Computed values

## TaRh in P2/m, (001) surface, 18.1 Å film
TM results
electron work function: 4.56 eV

## D022 titanium trialuminide, Sc at the Al position (Sc(Al)) (site 1 of 2), substituted fraction x = 1/27
PET-OMat-S (machine-learned potential) results
substitutional energy: 0.42 eV

## LiIO3 in P3, Pb substituting for Li, 1 in 6
WC results
theoretical max. energy gap near EF: 2.494 eV
theoretical ε(lowest unoccupied) − ε(highest occupied): 0.000 eV
measured: undoped LiIO3 (P63): band gap = 4.37 eV (room-temperature experimental gap)

## triclinic Sn2TiTe3Se3 in P1
DFT-HSE06 results
theoretical E_gap: 0.00 eV

## monoclinic Mg2Pb3S5 in C2/m, neutral S-on-Pb antisite defect (S(Pb)) (site 2 of 2), supercell size: 40 atoms, reference: pure elements
DFT-PBEsol results
defect formation enthalpy ΔHf: 2.21 eV

## hexagonal Al3AsSb2(10-10) surface in P63mc, 7.3 Å thick film
HSEsol results
remark: doubtful: it includes the strain energy of another functional's geometry
surface formation energy: 0.60 J/m^2

## orthorhombic Ag2SnSe3 in Fdd2
MACE-MPA-0 (machine-learned potential) results
ΔEf: -0.26 eV atom⁻¹

## rhombohedral BaAg3Te3 in R-3, neutral vacant Te site (Va(Te)), 28-atom simulation cell
DFT-r2SCAN results
avg. 1NN radial relaxation around the defect (+ outward, − inward): 0.842 Å
maximum displacement of a host atom from its unrelaxed position: 1.078 Å

## LaAuAs in P63/mmc, Si substituting for As, 1 in 8
DFT-PBEsol results
substitutional energy: 0.08 eV

## tetragonal In2GaAl3Sb6 in P-4m2, neutral native Al interstitial (Al(i)), 24-atom simulation cell
WC results
remark: doubtful
total magnetization of the cell: 0.234 μB
highest spin moment of any atom: 0.062 μB

## monoclinic ordered CsHgBrI1.5Cl0.5 in Pm
DFT-r2SCAN results
mean nearest-neighbour distance of I: 2.760 Å
mean nearest-neighbour distance of Cl: 2.481 Å

## orthorhombic Pd6MgIn in Cmmm
DFT (LDA) results
DOS within ~0.4 eV of EF: 0.775 states/eV per atom